How well do first-principles methods describe KClO4 (F-43m)?

Volume. Calculations give 18.61 Å³/atom with PET-OMat-S (machine-learned potential), 17.49 Å³/atom with SevenNet-0+D3(BJ) (machine-learned potential), 17.61 Å³/atom with PET-OMat-S+D3(BJ) (machine-learned potential), 18.07 Å³/atom with HSE06, 17.7 Å³/atom with PBE+D3(BJ), 17.83 Å³/atom with PBE+D3, 17.51 Å³/atom with rev-vdW-DF2, 18.52 Å³/atom with PBE, 16.23 Å³/atom with PBEsol+D3(BJ) and 17.59 Å³/atom with PBEsol. In the lab it is 17.37 Å³/atom (diffraction).

Density. Calculations give 2.071 g/cm³ with PBE and 2.11 g/cm³ with HSE06. In the lab it is 2.177 g/cm³ (cubic, 613 K, X-ray density, X-ray powder diffraction).

Lattice constant a. Calculations give 7.631 Å with PBE. In the lab it is 7.47 Å (cubic, high-temperature phase, above 299.5 C).